Simulation summary

[OFR2] InAlGaP2Sb (Cm, monoclinic) (remark: doubtful: it includes the strain energy of another functional's geometry): ΔH_mix relative to InGa2P2Sb (Cm) and InAl2P2Sb (Cm) = 10.94 meV per atom
[DFT-PBEsol] L10 VRh: formation enthalpy = -0.38 eV per atom
[DFT-r2SCAN] Sr3CaLi2 (P4/mmm, tetragonal), on the lattice of Sr3CaZn2: ρλ along the c-axis = 17.15 10⁻¹⁶ Ω m²
[DFT-r2SCAN] SrGe2Te3 (P-3m1, trigonal): cell volume per atom = 30.4 Å³/atom
[SCAN+rVV10] Pb2CdSnSe4 (R3m): cell volume per atom = 26.8 Å³/atom
[vdW-DF3-opt1] V2Se (P4/nmm, tetragonal): cell volume per atom = 15.5 Å³/atom
[LAK] NbO (Pm-3m, cubic), +1% uniaxial strain along [111]: calculated energy gap = 0.00 eV [measured: unstrained NbO (Pm-3m): band gap 0 eV (a metal, no gap)]
[DFT-PBEsol] TaVN2 (Cmc21): frequency of the lowest Γ-point optical mode (negative values denote imaginary frequencies) = 191.4 cm-1
[DFT-PBEsol] In4Al2NSb5 (Pm, monoclinic): formation enthalpy = 0.05 eV per atom
[DFT-PBEsol] AgSn2 (P6_3/mmc, hexagonal): cell volume per atom = 23.1 Å³/atom
[DFT-PBEsol] Bi3O4Cl (P4/mmm): calculated energy gap = 0.71 eV [measured: Bi3O4Cl (phase not stated): band gap 2.8 eV]
[DFT-PBEsol] Cu2ZnGeTe3Se (P1): DOS within ~0.4 eV of EF = 0.140 states/eV per atom, maximum zone-centre phonon frequency ω_max of the modelled cell = 225.1 cm-1, ΔH_mix relative to Cu2ZnGeTe4 (I-4) and Cu2ZnGeSe4 (I-4) = 9.213 meV per atom